{"formula": "tetragonal iron indium silicide (Fe₂InSi)", "sg": "#123", "xc": "RPA@PBEsol", "remark": "doubtful: it includes the strain energy of another functional's geometry", "formation energy [eV/atom]": 0.02}
{"formula": "trigonal Zn₂Cd₆S₇Se", "sg": "#156", "xc": "LDA", "remark": "doubtful: it includes the strain energy of another functional's geometry", "formation energy [eV/atom]": -0.66}
{"formula": "cubic plutonium germanide (PuGe₃)", "sg": "#221", "xc": "LDA (VWN)", "remark": "not the ground state", "density of states within about 0.4 eV of the Fermi level [states/eV per atom]": 1.391, "largest spin moment on one atom [μB]": 4.677}
{"formula": "monoclinic intermetallic TaNi₂Mo₈", "sg": "#12", "xc": "SevenNet-l3i5 (machine-learned potential)", "bulk modulus [GPa]": 228}
{"formula": "trigonal silver aluminum selenide (AgAlSe₂)", "sg": "#156", "xc": "HSE06", "mean electron effective mass [m_e]": 0.13}
{"formula": "monoclinic lanthanum scandium oxide (LaScO₃)", "sg": "#13", "case": "lattice fixed to that of LaLuO₃", "xc": "HSE06", "mean electron effective mass [m_e]": 1.29}
{"formula": "trigonal BAl₃P₃As", "sg": "#156", "xc": "PBEsol+D3(BJ)", "formation energy [eV/atom]": -0.21}
{"formula": "hexagonal vanadium telluride (VTe₂)", "sg": "#186", "xc": "LDA+SOC", "density of states within about 0.2 eV of the Fermi level [states/eV per atom]": 0.826, "largest spin moment on one atom [μB]": 0.633, "largest orbital moment on one atom, in size [μB]": 0.007}
{"formula": "hexagonal intermetallic EuPd₅", "sg": "#191", "case": "under biaxial strain of +0.5% in the (0001) plane", "xc": "PET-OMat-S (machine-learned potential)", "energy relative to the unstrained cell [meV/atom]": 0.530, "mean in-plane stress, positive in tension [GPa]": 0.890}
{"formula": "monoclinic cesium thallium indium chloride (CsTlIn₂Cl₄)", "sg": "#10", "xc": "PET-OMat-S (machine-learned potential)", "remark": "without LO-TO splitting", "highest zone-center phonon frequency [cm-1]": 146}
{"formula": "tetragonal intermetallic CoNi₂Pb", "sg": "#123", "xc": "LDA", "density of states within about 0.2 eV of the Fermi level [states/eV per atom]": 1.151, "mean Fermi velocity [10⁵ m/s]": 1.571, "spin polarisation near the Fermi level [%]": -67.77, "largest spin moment on one atom [μB]": 0.813}
{"formula": "Nb3Ru5Ni4", "sg": "Pmmm", "case": "-3% biaxial strain in the (100) plane, other dimensions held", "xc": "r2SCAN", "density of states within about 0.4 eV of the Fermi level [states/eV per atom]": 0.724, "energy relative to the unstrained cell [meV/atom]": 47.77, "mean in-plane stress, positive in tension [GPa]": -20.55}
{"formula": "In2GaSe2S", "sg": "P3m1", "xc": "rev-vdW-DF2", "bulk modulus [GPa]": 28}
{"formula": "tetragonal hafnium cobalt germanide (HfCoGe₂)", "sg": "#129", "xc": "PBEsol", "lowest optical phonon at the zone centre (negative if imaginary) [cm⁻¹]": 97.14}
{"formula": "monoclinic Ca₂Ge₄Se₃S₃", "sg": "#10", "xc": "HSE06", "formation energy [eV/atom]": -0.78}
{"formula": "trigonal titanium cobalt platinum silicide (Ti₃CoPt₂Si₃)", "sg": "#156", "case": "under biaxial strain of +2% in the (0001) plane", "xc": "PBEsol", "volume [Å³/atom]": 16.3}
{"formula": "tetragonal Mg₅S₄Te", "sg": "#82", "xc": "HSE06", "calculated smallest direct gap [eV]": 3.889, "median energy of the optical transitions [eV]": 7.351}
{"formula": "Ga2Al4N3P3", "sg": "Cm", "case": "+1% biaxial strain in the (100) plane", "xc": "r2SCAN", "volume [Å³/atom]": 15.2}
{"formula": "tetragonal barium strontium sulfide (BaSr₃S₄)", "sg": "#123", "xc": "SevenNet-l3i5 (machine-learned potential)", "formation energy [eV/atom]": -2.12}
{"formula": "monoclinic intermetallic Rh₂NiAg₃", "sg": "#12", "xc": "r²SCAN+rVV10", "net magnetic moment [μB/atom]": 0.37}
{"formula": "monoclinic Ga₄Al₃InAs₆Sb₂", "sg": "#8", "xc": "r2SCAN", "volume [Å³/atom]": 25.0}
{"formula": "rhombohedral intermetallic Ta₂W₃Al₂", "sg": "#166", "xc": "r2SCAN", "density of states within about 0.2 eV of the Fermi level [states/eV per atom]": 0.600, "shear modulus (Hill average) [GPa]": 44.69, "Young's modulus (Hill average) [GPa]": 125.4, "elastic constant C11 [GPa]": 345.2, "elastic constant C12 [GPa]": 170.1, "elastic constant C13 [GPa]": 111.4}
{"formula": "tetragonal intermetallic ScPt₆Ag", "sg": "#123", "xc": "r2SCAN", "lattice constant a [Å]": 3.965, "lattice constant c [Å]": 7.995, "density [g/cm³]": 17.48, "mean distance to the nearest neighbour [Å]": 2.801, "shortest distance from Sc to its first shell of neighbours [Å]": 2.800, "longest distance from Sc to its first shell of neighbours [Å]": 2.804}
{"formula": "tetragonal intermetallic MnNi₅Ga₄", "sg": "#123", "case": "5 GPa", "xc": "PBEsol+DMFT", "largest lasting moment of a d shell in the paramagnet [μB]": 3.556, "largest instantaneous moment of a d shell [μB]": 3.705}
{"formula": "monoclinic lead cadmium zinc selenide (PbCd₂ZnSe₄)", "sg": "#8", "case": "under biaxial strain of -0.8% in the (010) plane", "xc": "HSE06", "lattice constant a [Å]": 15.37, "lattice constant b [Å]": 4.329, "lattice constant c [Å]": 8.086, "density [g/cm³]": 5.830, "mean distance to the nearest neighbour [Å]": 2.587, "shortest distance from Se to its first shell of neighbours [Å]": 2.443}
{"formula": "orthorhombic Ag₂SiO₃", "sg": "#19", "case": "uniaxial [010] strain of +0.8%", "xc": "r2SCAN", "volume [Å³/atom]": 13.5, "lab value": "unstrained Ag2SiO3 (P212121): volume 13.35 Å³/atom (diffraction)"}
{"formula": "rhombohedral intermetallic Sr₃Rh₇Cu₂", "sg": "#166", "case": "5 GPa", "xc": "BEEF-vdW", "density of states within about 0.4 eV of the Fermi level [states/eV per atom]": 1.109}
{"formula": "monoclinic intermetallic W₃Ta₂MoAl₂", "sg": "#6", "xc": "LDA", "density of states within about 0.2 eV of the Fermi level [states/eV per atom]": 0.562}
{"formula": "tetragonal intermetallic ZrIr₆Al", "sg": "#123", "xc": "r²SCAN+SOC", "formation energy [eV/atom]": -0.58}
{"formula": "tetragonal intermetallic Mn₃CoIn₄", "sg": "#123", "xc": "rSCAN", "net magnetic moment [μB/atom]": 1.34}
{"formula": "tetragonal intermetallic Nb₅Mn₄Ru", "sg": "#123", "xc": "SCAN+rVV10", "volume [Å³/atom]": 14.4}
{"formula": "tetragonal lanthanum palladium platinum germanide (LaPdPtGe₂)", "sg": "#119", "xc": "MACE-MPA-0 (machine-learned potential)", "elastic constant C44 [GPa]": 42.23, "Poisson's ratio (Hill average)": 0.356, "longitudinal speed of sound in a polycrystal [km/s]": 3.756, "transverse speed of sound in a polycrystal [km/s]": 1.775, "elastic Debye temperature [K]": 220.3}